Computed values

Formula  Space group  Case  observed  Theory  Remark  Result
Zr₃In  -  (0001)-oriented slab, roughly 10 Å in thickness, outermost In sites occupied by Sn  -  HISS  -  electron work function 4.1 eV
orthorhombic Tl₂CrFCl₃  Immm, orthorhombic  -  -  HISS  -  largest local magnetic moment (spin contribution) 3.321 μ_B
orthorhombic Ni₅Ge  Cmmm, orthorhombic  (0 1 0)-oriented surface, 10.4 Å thick  -  r²SCAN  -  γ_surf 2.6 J/m²
monoclinic Mg₃MoN₄  C2/m, monoclinic  (1 1 0)-oriented surface, 11.2 Å thick  -  HISS  -  VBM depth below vacuum 5.4 eV
monoclinic MgCdI₄  P2/m, monoclinic  -  -  SevenNet-0+D3(BJ) (machine-learned potential)  -  frequency of the lowest Γ-point optical mode (negative values denote imaginary frequencies) 43.54 cm⁻¹
trigonal MgHgZnS₃  P3m1, trigonal  point defect Sb_Hg (site 2 of 2), 1/6 substitution  -  vdW-DF2  doubtful: the moment doesn't fit the electron count, so bands are partly filled on this k-mesh  total spin magnetic moment of the cell 0.768 μ_B; largest local magnetic moment (spin contribution) 0.086 μ_B
3R graphite (C)  -  point defect Cl_C, 3.12% Cl substitution  -  r2SCAN+rVV10  doubtful  total spin magnetic moment of the cell 0.481 μ_B; largest local magnetic moment (spin contribution) 0.041 μ_B
trigonal CaMgTe₂O₈  P3̄m1, trigonal  -  -  vdW-DF3-opt1  doubtful  harmonic mean of the directional hole effective masses 6.407 m_e
monoclinic NbCuTe₂  P2₁/m, monoclinic  (0 0 1)-oriented surface, 13.8 Å thick  -  r²SCAN  -  density of states within about 0.2 eV of the Fermi energy 0.285 states/eV per atom
fergusonite YNbO4  C2/c  Te substituting for Nb, 1 in 8  -  r²SCAN  -  total spin magnetic moment of the cell 1 μ_B; largest local magnetic moment (spin contribution) 0.198 μ_B
rhombohedral V₁₁W₂  R3̄m, rhombohedral  neutral point defect Va_V (6-fold site), tungsten-rich, 52 atoms/cell  -  SG4  doubtful: it includes the strain energy of another functional's geometry  E_form 2.6 eV
tetragonal BaZn₂InSn  P4/nmm, tetragonal  (1 0 0)-oriented surface, 7.0 Å thick  -  PET-OMAD-S (machine-learned potential)  -  γ_surf 0.7 J/m²
orthorhombic Bi₂Se₂Te  Immm, orthorhombic  -  Bi2Se2Te (R-3m): volume 29.43 Å³/atom (diffraction)  r²SCAN  -  volume 35 Å3/atom
rock-salt CdSe  -  -  -  GGA-PBEsol  doubtful: the average over energy may be far from the value at the Fermi level itself, and can even change the other way  density of states within about 0.4 eV of the Fermi energy 0.340 states/eV per atom
monoclinic Ti₅AlSb₂  C2/c, monoclinic  neutral point defect Ti_Al, 32-site supercell  -  vdW-DF-cx  -  density of states within about 0.4 eV of the Fermi energy 1.065 states/eV per atom
monoclinic ScHf₂TaC₄  P2/m, monoclinic  neutral point defect Sc_Ta, 32-site supercell  -  HSE06  -  density of states within about 0.4 eV of the Fermi energy 0.173 states/eV per atom
rhombohedral Sc₇NiCl₁₂  R3̄, rhombohedral  neutral point defect Va_Sc (next to 5 Cl and 1 Ni), 40 atoms per supercell, pure elements as reference  -  MACE-MPA-0 (machine-learned potential)  -  E_form 1.6 eV
trigonal MgBeZnTe₃  P3m1, trigonal  -  -  HISS+SOC  -  calculated minimum direct band gap 2.849 eV; harmonic mean of the directional hole effective masses 0.285 m_e
SrAlSi2  P-3m1  neutral Sr vacancy, 32-atom cell  -  r2SCAN+SOC  -  density of states within about 0.4 eV of the Fermi energy 0.220 states/eV per atom
trigonal TaNb₂Fe₈Al  P3m1, trigonal  point defect Cu_Fe (site 2 of 4), 1/24 substitution  -  r²SCAN  -  lattice constant a 4.830 angstrom; lattice parameter c 7.888 angstrom; average distance from the dopant site to its 12 nearest neighbors 2.635 angstrom; ΔV_atom/V_atom -0.273 %
OsTlO3  R-3  neutral Tl-on-Os antisite, 40-atom cell  -  HSE06  doubtful: the cells may be in different spin or electronic states, so their differences needn't come from the stated change  calculated electronic gap between occupied and empty levels 0.247 eV
orthorhombic ThCrS₃  Pnma, orthorhombic  (1 0 0)-oriented surface, 7.1 Å thick  -  GGA-PBEsol  not the ground state  magnetic moment 0.8 μB/atom
Bi₂Sb₂Ga₂Te₉  -  point defect Sn_Sb in a sheet, 1/4 substitution  -  HSE06  -  calculated largest energy gap near the Fermi level 0.819 eV; calculated electronic gap between occupied and empty levels 0.000 eV
SrTaNO2  Pm  neutral O vacancy (site 2 of 6), 30-atom cell, from the pure elements  -  GGA-PBEsol  -  E_form 6.0 eV
monoclinic KBPO₄F  Cc, monoclinic  neutral point defect Va_F, 48 atoms per supercell, pure elements as reference  -  r2SCAN+D4  doubtful: it includes the strain energy of another functional's geometry  E_form 6.6 eV
orthorhombic ScMnAl  Imma, orthorhombic  -  -  HSE06  -  density of states within about 0.4 eV of the Fermi energy 0.656 states/eV per atom
monoclinic Rh₂CuAl₈  C2/m, monoclinic  point defect Ge_Al (13-fold site), 1/24 substitution  -  r2SCAN+SOC  -  density of states within about 0.4 eV of the Fermi energy 0.252 states/eV per atom
trigonal ThCu₂P₂  P3̄m1, trigonal  (112̄0)-oriented surface, 5.9 Å thick  -  HSE06  -  calculated band gap Eg 0.5 eV
tetragonal AlNbO₄  I4₁md, tetragonal  -  -  LDA  -  harmonic mean of the directional hole effective masses 1.843 m_e
α-WO₃  P4/nmm, tetragonal  point defect Te_W, 1/8 substitution  -  r2SCAN-L  -  energy of substitution 6.0 eV
trigonal Pb₂CdSTe₂  P3̄m1, trigonal  -  -  r2SCAN+rVV10  -  volume 29 Å3/atom
GaAs  -  point defect P_Ga, 1/16 substitution  undoped GaAs (F-43m): band gap 1.43 eV (bulk)  HSE06  doubtful  calculated largest energy gap near the Fermi level 0.525 eV